First-principles data

With HSE06@PBE, we obtain for a sheet of In2Ga2SSe3 (+4.8% biaxial strain in its plane) a calculated band gap of 1.44 eV.
With PBE, we obtain for CsLiCrO$_4$ (cesium lithium chromate) (space group F$\bar{4}$3m) ((111) biaxial strain, ε = +3%) a calculated band gap of 2.82 eV.
With LDA, we obtain for a 2D slab of ZrAsBr (uniaxial strain of -1.2% in the sheet plane, transverse to the shortest primitive vector) a calculated band gap of 1.46 eV.
Calculations on A15 vanadium-gallium (under +3.38% shear between [110] and [001]) with PBE yield a calculated band gap of 0.00 eV. In the lab, unstrained V3Ga (β, Cr3Si type, Pm-3n) shows a band gap of 0 eV (a metal, no gap).
Calculations on ordered In$_{0.5}$Ga$_{0.5}$N (space group Cm) (-3% uniaxial strain parallel to [001]) with revPBE+D3(BJ) yield a calculated band gap of 0.60 eV. Experimentally, In0.5Ga0.5N (alloy, wurtzite, P63mc) has a band gap of 1.75 eV (film, 295 K, optical absorption).
Calculations on CdHgZnTe$_3$ (space group P3m1) with PBE yield a calculated band gap of 0.00 eV.
Calculations on Li2PdO2 (space group Immm) (-0.75% uniaxial strain along [010]) with PBEsol yield a calculated band gap of 1.18 eV.
Calculations on KYS2 (space group R-3m) (+3% biaxial strain in the (0001) plane) with LDA yield a calculated band gap of 2.33 eV. In the lab, KYS2 (R-3m) shows a band gap of 4.01 eV (doped, band edge in photoluminescence excitation).
With PBE, we obtain for ordered PbS$_{0.5}$Se$_{0.5}$ (space group P4/mmm) a calculated band gap of 0.15 eV. Measurements on PbS0.5Se0.5 (alloy, Fm-3m) find a band gap of 0.33 eV (300 K).
Calculations on ordered PbGe$_{0.5}$Si$_{0.5}$O$_4$ (space group Cmm2) (+1.5% biaxial strain parallel to (010), zero out-of-plane strain) with PBEsol yield a calculated band gap of 0.00 eV.
Calculations on BaH2 (space group Fm-3m) with PBE+D3(BJ) yield a calculated band gap of 1.29 eV.
Calculations on CdZn$_5$O$_6$ (space group Cm) with HSE06 yield a calculated band gap of 2.03 eV.